Calculated properties

When ZrO2 (P21/c) is measured, the volume is 11.73 Å³/atom (298 K, diffraction). When ZrO2 (Pbcn) is calculated with r2SCAN, the volume is 12.5 Å³/atom.
We ran HSE06 on tetragonal Ni3 Pt1 Ta8 (I4/m) and found that its theoretical band gap is 0.00 eV.
We ran BEEF-vdW on Pt2NiAgCo8 (P2/m) (+1% uniaxial strain along [010]) and found that its net moment is 1.25 μB/atom.
When tetragonal Au6 Cr1 Hf1 (P4/mmm) is calculated with MACE-MPA-0 (machine-learned potential) (remark: not the ground state), the bulk modulus is 130 GPa.
When hexagonal In1 V3 (P6_3/mmc) is calculated with r2SCAN+rVV10, the volume is 15.3 Å³/atom.
When tetragonal Fe1 O4 Sr2 (I4/mmm) (up-up-down-down spin configuration) is calculated with OFR2, the net moment is 0.00 μB/atom.
We ran vdW-DF2 on rhombohedral Bi2 Se6 Sr3 (R-3m) and found that its theoretical smallest direct gap is 0.726 eV.
When monoclinic ordered W0.5Mo0.5Se0.75Te1.25 (Cm) (at 8 GPa) is calculated with r2SCAN+rVV10, the lattice constant a is 26.47 Å, the lattice constant b is 3.362 Å, the lattice constant c is 5.818 Å, the density is 9.431 g/cm³ and the mean distance to the nearest neighbour is 2.584 Å.
When ZnPbTe2 (P4/mmm) is calculated with PET-OMAD-S (machine-learned potential), the bulk modulus is 47 GPa.
When Ti2Ni2Au (P4/mbm) is calculated with SevenNet-l3i5 (machine-learned potential), the shear modulus (Hill average) is 46.12 GPa, the Young's modulus (Hill average) is 126.5 GPa, the elastic constant C11 is 231.0 GPa, the elastic constant C12 is 145.0 GPa, the elastic constant C13 is 135.2 GPa and the elastic constant C33 is 190.6 GPa.
When orthorhombic Ba4 Ni1 Pd1 Sr6 (Pmmm) is calculated with PBEsol, the density is 3.670 g/cm³, the mean distance to the nearest neighbour is 3.395 Å, the lattice constant a is 4.371 Å, the lattice constant b is 5.895 Å, the lattice constant c is 21.78 Å and the mean distance from the Ni site to its 6 nearest neighbours is 2.940 Å.
When LaOs2Cd2C (P4/mmm) is calculated with HSE06, the theoretical band gap is 0.00 eV.
We ran optB88-vdW on C26H12Se8 (P-1) (on the lattice of C26H12S8) and found that its theoretical band gap is 1.08 eV.
We ran HSE06 on ZnPb4S4Se (R3m) and found that its energy of formation is -0.53 eV/atom.
When monoclinic C18H10Cl2P2 (P2_1/c) is calculated with r2SCAN+D3(BJ) (remark: doubtful), the hole mass (harmonic mean over directions) is 8.208 m_e.
When orthorhombic Nb2 Ta1 W5 (Cmmm) is calculated with PET-MAD-S 1.6 (machine-learned potential), the transverse speed of sound in a polycrystal is 2.278 km/s and the elastic Debye temperature is 296.8 K.
When monoclinic Au6 Hf1 Mn1 (C2/m) (uniaxial strain ε = +1.2% along [010]) is calculated with PET-OMat-S (machine-learned potential), the volume is 17.8 Å³/atom.
When orthorhombic Ba1 Mg1 S2 (Pmmn) is calculated with PBEsol, the theoretical smallest direct gap is 2.176 eV.
When tetragonal Br2 Li4 O1 (I4/mmm) ((110) biaxial strain, ε = +1%) is calculated with PBEsol (remark: doubtful), the hole mass (harmonic mean over directions) is 1.712 m_e.
We ran r2SCAN on triclinic ordered LaAl0.25Ga0.75O3 (P-1) and found that its theoretical band gap is 4.68 eV.
We ran PBEsol+SOC on tetragonal Al1 Co1 Cu1 Ru1 (P4mm) (under +6.75% shear between [001] and [110]) and found that its net moment is 0.39 μB/atom.
We ran SevenNet-l3i5 (machine-learned potential) on orthorhombic Nb1 Pd2 (Immm) and found that its volume is 16.1 Å³/atom.
When trigonal As2 Pb2 Po2 S3 (P-3m1) is calculated with MS0 (remark: doubtful: it includes the strain energy of another functional's geometry), the energy of formation is -0.15 eV/atom.
When monoclinic Al1 Co3 Fe2 (C2/m) is calculated with PET-OMat-S (machine-learned potential), the shear modulus (Hill average) is 76.22 GPa, the Young's modulus (Hill average) is 198.3 GPa, the Poisson's ratio (Hill average) is 0.301, the longitudinal speed of sound in a polycrystal is 5.952 km/s, the transverse speed of sound in a polycrystal is 3.177 km/s and the elastic Debye temperature is 467.3 K.